First-principles data

Within TM, a Ga-on-Hg substitution (Ga_Hg) in Cd₂Hg₂ZnS₅ (space group F222) (on 1 of 6 sublattice sites) is found to have a calculated widest gap near the Fermi level of 0.676 eV and a calculated gap between filled and empty levels of 0.000 eV.

Within HSE06, a neutral Ti self-interstitial (Tiᵢ) in Ba₂TiSnO₆ (space group Fm-3m) (40-atom supercell) (remark: doubtful: a hybrid seldom loses a moment, so this one has probably kept a false state from its start) is found to have a calculated widest gap near the Fermi level of 1.486 eV, a calculated gap between filled and empty levels of 1.407 eV, a net spin moment of the cell of 0.000 μB and a largest spin moment on one atom of 0.673 μB.

Within DD-RSH-CAM, a neutral vacancy on the S sublattice (V_S) (site 1 of 3) in Zn₆S₅Se (space group C222) (24-atom supercell) is found to have a calculated widest gap near the Fermi level of 2.784 eV and a calculated gap between filled and empty levels of 2.784 eV.

In the lab, Cu3Nb2O8 (P-1) shows a band gap of 2.5 eV (film, 145 nm, 295 K, UV-vis absorption edge). Within BEEF-vdW, an Au-on-Cu substitution (Au_Cu) (site 1 of 2) in Cu₃Nb₂O₈ (space group P-1) (on 1 of 6 sublattice sites) (remark: not the ground state) is found to have a calculated widest gap near the Fermi level of 0.983 eV and a calculated gap between filled and empty levels of 0.000 eV.